Computed values

The point defect Cl_C in TiWC2 (titanium tungsten carbide) (space group R-3m) (1 out of 26) was studied in RPBE, where its density of states within about 0.4 eV of the Fermi energy equals 0.315 states/eV per atom.
Within r2SCAN, α-NaAlO2 (11-20) (5.7 Å thick) is found to have a specific surface energy of 1.42 J/m².
Li1 Sb1 Te2 (11-20) (space group R-3m) (4.3 Å thick) was studied in HSE06, where its calculated min. direct gap equals 1.928 eV.
Within PBEsol, Se substituting for Cl in Na3OCl (space group Pm-3m) (1 in 8) is found to have a substitution energy E_sub of 2.42 eV.
Within optB88-vdW, the point defect B_Si in C2 Si1 Ta1 (space group P3m1) (doped with 25% boron) is found to have a density of states within about 0.4 eV of the Fermi energy of 0.390 states/eV per atom.
hexagonal Gd2O3 (space group P-3m1) was studied in SevenNet-0+D3(BJ) (machine-learned potential), where its formation energy from the elements equals -3.57 eV atom⁻¹. Experimentally, Gd2O3 (Ia-3) has a formation enthalpy of -1839 kJ/mol.
The (001) surface of Sr2PdO3 (space group Immm) (12.7 Å film) was studied in r2SCAN, where its electron affinity equals 2.33 eV.
Within LDA, Al2 As5 B1 In2 (010) (space group Cm) (6.0 Å thick) is found to have an ionization potential of 5.14 eV.
The point defect Hg_Al (site 1 of 3) in LuAl3O6 (lutetium aluminum oxide) (space group R3) (1 out of 12) was studied in PBEsol, where its unit-cell edge length a equals 5.046 angstrom, its c equals 13.21 angstrom, its average distance from the dopant site to its 6 nearest neighbors equals 2.270 angstrom and its relative variation of the volume per atom equals 2.363 %.
The point defect V_Bi (q = 0) (site 2 of 3) in a sheet of Bi3 Sb1 Se6 (supercell of 20 atoms) was studied in PBE+D4 (remark: doubtful), where its work function φ equals 6.23 eV.
Ga1 O4 P1 (100) (space group I-4) (4.9 Å thick) was studied in PBEsol, where its ionization potential equals 8.23 eV.
Within PBE0@PBE, ordered Si0.5Ge0.5 (100) (space group C2/m) (11.9 Å thick hydrogen-passivated film) is found to have a calculated min. direct gap of 2.237 eV.
ordered Ge0.25Sn0.75O2 (space group Immm) was studied in PBE0@PBE, where its calculated VBM–CBM gap equals 3.04 eV.
Within PBE0@PBE, a sheet of Sn3S4Se2 (space group C2/m) (1 layer) is found to have a calculated VBM–CBM gap of 2.36 eV.
Within PBE, ordered Cd0.2Zn0.8Se (11-20) (space group R3m) (6.1 Å thick) is found to have a calculated min. direct gap of 1.940 eV. As measured, Cd0.2Zn0.8Se (alloy, zincblende, F-43m) has a band gap of 2.37 eV (film, 300 K, spectroscopic ellipsometry).
The (001) surface plane of MgO (magnesium oxide) (6.3 Å thick) was studied in r2SCAN, where its ionization potential equals 5.45 eV. When MgO (Fm-3m) is measured, the ionisation energy is 6.7 eV (MIES).